{"formula": "stannum indium sulfide", "sg": "No. 160", "xc": "HSE06 hybrid DFT", "calculated bandgap energy [eV]": 1.28, "observed": "In4SnS8 (Fd-3m): band gap = 2.0 eV (approximate)"}
{"formula": "AsTeI", "sg": "P3m1", "xc": "G0W0 with spin-orbit coupling", "calculated bandgap energy [eV]": 1.10}
{"formula": "LiLu2O4Rb", "sg": "No. 166", "xc": "r2SCANh", "calculated bandgap energy [eV]": 4.94}
{"formula": "LaLiS2", "sg": "No. 119", "xc": "HSE06 hybrid DFT", "calculated bandgap energy [eV]": 1.73}
{"formula": "Au2Sc", "sg": "No. 139", "xc": "r2SCAN meta-GGA", "calculated bandgap energy [eV]": 0.00}
{"formula": "F2Hg3S2", "sg": "No. 199", "xc": "HSE06 hybrid DFT", "calculated bandgap energy [eV]": 3.25}
{"formula": "AlCaCuN2", "sg": "No. 10", "xc": "r2SCANh", "calculated bandgap energy [eV]": 1.53}
{"formula": "CoFe4O8Zn", "sg": "No. 216", "xc": "r2SCAN+U", "calculated bandgap energy [eV]": 1.14, "observed": "CoFe4O8Zn (alloy, Fd-3m): band gap = 1.31 eV (diffuse reflectance)"}
{"formula": "NaMnF4", "sg": "P2/c", "xc": "r2SCAN+U+rVV10", "calculated bandgap energy [eV]": 2.39}
{"formula": "F6InZr", "sg": "No. 225", "xc": "r2SCAN meta-GGA", "calculated bandgap energy [eV]": 0.83}
{"formula": "Sr2Ni2O3F2", "sg": "Fmmm", "xc": "HSE06 hybrid DFT", "calculated bandgap energy [eV]": 1.58}
{"formula": "AuTe2Y", "sg": "No. 12", "xc": "HSE06 hybrid DFT", "calculated bandgap energy [eV]": 1.49}
{"formula": "BaMg5Sb4", "sg": "No. 119", "xc": "HSEsol", "calculated bandgap energy [eV]": 1.15}
{"formula": "Ba4Ge3PbRa4", "sg": "No. 6", "xc": "r2SCAN+rVV10", "calculated bandgap energy [eV]": 0.06}
{"formula": "BOs3SiTa", "sg": "No. 189", "xc": "r2SCAN meta-GGA", "calculated bandgap energy [eV]": 0.00}
{"formula": "PrAuAs2", "sg": "Cmce", "xc": "HSE06 hybrid DFT", "remark": "4f levels left out", "calculated bandgap energy [eV]": 0.00}
{"formula": "FeS6Ta2", "sg": "No. 147", "xc": "r2SCAN meta-GGA", "calculated bandgap energy [eV]": 0.26}
{"formula": "MnNiP", "sg": "No. 216", "xc": "r2SCAN meta-GGA", "calculated bandgap energy [eV]": 0.00}
{"formula": "LuNaO6Si2", "sg": "No. 15", "xc": "r2SCAN meta-GGA", "calculated bandgap energy [eV]": 5.51}
{"formula": "IScTe", "sg": "No. 156", "xc": "HSE06 hybrid DFT", "calculated bandgap energy [eV]": 2.08}
{"formula": "Ag2NaPS4", "sg": "No. 121", "xc": "HSE06 hybrid DFT", "calculated bandgap energy [eV]": 2.73}
{"formula": "F13K5Th2", "sg": "No. 12", "xc": "r2SCAN meta-GGA", "calculated bandgap energy [eV]": 6.51}
{"formula": "Hg2MoO4", "sg": "P2/c", "xc": "HSE06 hybrid DFT", "calculated bandgap energy [eV]": 2.78}
{"formula": "strontium azide", "sg": "No. 97", "xc": "r2SCAN+rVV10", "calculated bandgap energy [eV]": 4.30}